Simulation summary

DFT-PBE predicts that PbZrO₃ [Pnma] has an effective mass of electrons of 0.40 m_0.
DFT-PBEsol gives GeTe [P63mc] a calculated E_gap of 0.23 eV. Experimentally, GeTe (R3m) has an optical gap of 0.5 eV.
DFT-PBE gives Al₂InN₃ [P-3m1] ((0001) in-plane biaxial strain of +1%) (remark: doubtful) a harmonic average of the effective mass of holes over crystal directions of 0.803 m_0.
DFT (LDA) gives hexagonal Ni₂In [P6₃/mmc] (under an applied pressure of 4 GPa) (remark: doubtful) a density of states N(E) averaged over approximately EF ± 0.2 eV of 0.630 states/eV per atom.
DFT-PBE gives Ge₅Sn [R32] a ρ_calc of 6.416 g/cm³, a nearest-neighbor distance averaged over all atoms of 2.970 Å, an a of 5.305 Å, a c lattice constant of 15.35 Å and an average distance from the Ge site to its 12 nearest neighbors of 3.089 Å.
DFT-PBEsol gives TiSiC₂ [R3m] an a of 3.169 Å, a c lattice constant of 15.99 Å, a ρ_calc of 3.582 g/cm³, a nearest-neighbor distance averaged over all atoms of 1.927 Å, a shortest Ti nearest-neighbour distance of 1.990 Å and a longest Ti–X distance (X = first-shell neighbor) of 2.068 Å.
DFT-PBE gives YSeH [P-6m2] ((0001) in-plane biaxial strain of +1.5%) an a of 3.901 Å, a c lattice constant of 3.895 Å, a ρ_calc of 5.462 g/cm³, a nearest-neighbor distance averaged over all atoms of 2.494 Å, a shortest Y nearest-neighbour distance of 2.252 Å and a longest Y–X distance (X = first-shell neighbor) of 2.252 Å. In experiments on unstrained YSeH (P-6m2), a = 3.833 Å.
PBE+rVV10L gives beta1-V₂H a density of states N(E) averaged over approximately EF ± 0.2 eV of 0.708 states/eV per atom and a ⟨vF⟩ of 3.462 10⁵ m/s.
DFT-PBEsol predicts that HfZrTi₂O₈ [P422] has an enthalpy of formation of -3.36 eV atom⁻¹.
DFT-PBEsol predicts that rock salt SiC [Fm-3m] (under biaxial strain of +3% in the (001) plane, other dimensions fixed) has a nearest-neighbor distance averaged over all atoms of 2.018 Å, a shortest Si nearest-neighbour distance of 2.018 Å and a longest Si–X distance (X = first-shell neighbor) of 2.079 Å.
GLLB-SC gives CsCu₂Br₃ [Cmcm] (-1% axial strain in the [010] direction) a calculated direct band gap of 3.660 eV. In experiments on unstrained CsCu2Br3 (Cmcm), the optical gap is 3.89 eV (powder, photoluminescence excitation peak at room temperature).
r2SCAN+SOC predicts that a freestanding sheet of AlSe (cell parameters taken from GaSe) has an effective mass of electrons of 0.49 m_0.
LAK gives calcite CaCO₃ [R-3c] (shear strain of +0.75% between the [1-100] and [0001] directions) (remark: doubtful) a harmonic average of the effective mass of holes over crystal directions of 2.672 m_0.
DFT-PBEsol predicts that Sc₄YN₅ [C2/m] has a volume of 11.8 Å³ per atom.
DFT-PBEsol predicts that Ge₂BC₂ [I4/mmm] has a volume of 11.9 Å³ per atom.
PBE+D3 gives wurtzite InN [P6₃mc] (remark: without LO-TO splitting) an ω_max(Γ) of 541 1/cm. As measured, InN (F-43m) has a highest zone-centre phonon of 457 cm⁻¹ (film, Raman scattering).